crystal; space group; case; lab value; functional; remark; result
CdCu2Se4Sn; No. 5; -; -; r2SCAN+rVV10; doubtful: it includes the strain energy of another functional's geometry; formation energy from the elements -0.29 eV per atom
Br2HTl; No. 140; -; -; DFT (PBEsol); -; "C13 13.85 GPa; C33 18.57 GPa; C44 6.76 GPa; Poisson's ratio (Hill) 0.326; longitudinal acoustic velocity (polycrystalline average) 2.214 km/s; polycrystalline shear wave velocity 1.125 km/s"
Fe2Co2Ni3; Cmmm; -; -; EAM (force field); -; lowest zone-center optical phonon frequency (negative if imaginary) -96.67 cm⁻¹
CrMo2NNi; No. 123; on the lattice of Mo2CrPtN; -; DFT-LDA; -; "near-Fermi-level density of states (DOS, window half-width ≈ 0.2 eV) 1.100 states/eV per atom; degree of spin polarisation around EF 2.02 %; largest on-site spin moment 0.463 μB"
CoCu3Ni2Sn6; No. 156; -; -; MACE-MPA-0 (machine-learned potential); -; K0 90 GPa
ordered Zr0.75Ti0.25Se; No. 43; -; -; r2SCAN meta-GGA; -; maximum distance from Se to its first-shell neighbors 2.772 Å
C24H16F4I2N2; P-1; +1.2% uniaxial strain along [010]; -; HSE06+D3(BJ); doubtful; me* 5.48 mₑ
Cd2Hg2S7SeZn4; No. 6; -; -; r2SCAN meta-GGA; -; "shortest Zn–neighbor distance in the first coordination shell 2.313 Å; maximum distance from Zn to its first-shell neighbors 2.492 Å"
Co15Fe4Mn; No. 123; -; -; MEAM (force field); without LO-TO splitting; top zone-centre optical mode 281 cm⁻¹
TaPt6Pb; Amm2; -1% biaxial strain in the (100) plane; -; DFT (PBEsol); -; "near-Fermi-level density of states (DOS, window half-width ≈ 0.4 eV) 0.524 states/eV per atom; elastic strain energy 2.767 meV per atom; average in-plane stress (σxx + σyy)/2 (tensile > 0) -2.795 GPa"
Cu3Au-type MnPt3; -; -; volume 14.80 Å³/atom (diffraction); BLYP; -; volume per atom 16.0 Å^3/atom
Na2SSe3Ta2; No. 156; -; -; MS-B86bl; -; formation energy from the elements -0.95 eV per atom
C12H12N2S2; No. 2; at 3 GPa; -; rVV10; -; hole effective mass mh* harmonically averaged over directions 1.524 mₑ
C8H16N2O8S2; No. 2; at 3 GPa; C8H16N2O8S2 (P-1) at ambient pressure: volume 9.32 Å³/atom (295 K, diffraction); rVV10; doubtful: the cell isn't fully relaxed; volume per atom 8.2 Å^3/atom
Al2NiSe4; No. 12; on the lattice of NiCo2Se4; -; r2SCAN meta-GGA; -; calculated bandgap 0.00 eV
CoPt7; I4/mmm; +0.8% biaxial strain in the (001) plane; -; EAM (force field); -; volume per atom 14.6 Å^3/atom